DFT results

| formula | space group | system | method | volume [Å3/atom] | experimental value |
|---|---|---|---|---|---|
| ordered W0.5Mo0.5 | Cmmm, No. 65 | ε_biax = -2% in the (001) plane | PBEsol | 15.1 | - |
| SnAs2CSe5 | P3m1, No. 156 | - | LDA | 20.2 | - |
| Ga6Al2P7As | P3m1, No. 156 | ε_biax = +1.5% in the (0001) plane | r2SCAN | 21.1 | - |
| PbSnO3 | P4/mbm, No. 127 | - | vdW-DF-cx | 13.9 | PbSnO3 (Fd-3m): volume 15.39 Å³/atom (diffraction) |
| ordered MoSe1.5Te0.5 | P3m1, No. 156 | ε_biax = -1% in the (0001) plane | PBE+D3(BJ) | 20.4 | - |
| 4H-SiC | P63mc | at 2 GPa | GFN1-xTB (tight binding) | 11.2 | SiC (R3m) at ambient pressure: volume 10.33 Å³/atom (diffraction) |
| SnTa2CGe2 | I-4m2 | - | RPBE | 22.7 | - |
| ordered Sn0.5Si0.5O2 | P21, No. 4 | - | PBEsol | 14.7 | - |
| ordered W0.5Mo0.5S2 | Pm, No. 6 | ε_biax = -0.5% in the (001) plane | PBE+D3(BJ) | 17.1 | - |
| Ti2InN MAX phase | - | ε_[0001] = +3%, uniaxial | r2SCAN | 14.5 | - |
| YSc2AlN4 | I4/mmm, No. 139 | at a pressure of 6 GPa | PBE | 11.4 | - |
| In4Ga2P3As3 | Cm, No. 8 | ε_biax = +3% in the (001) plane | LDA | 25.3 | - |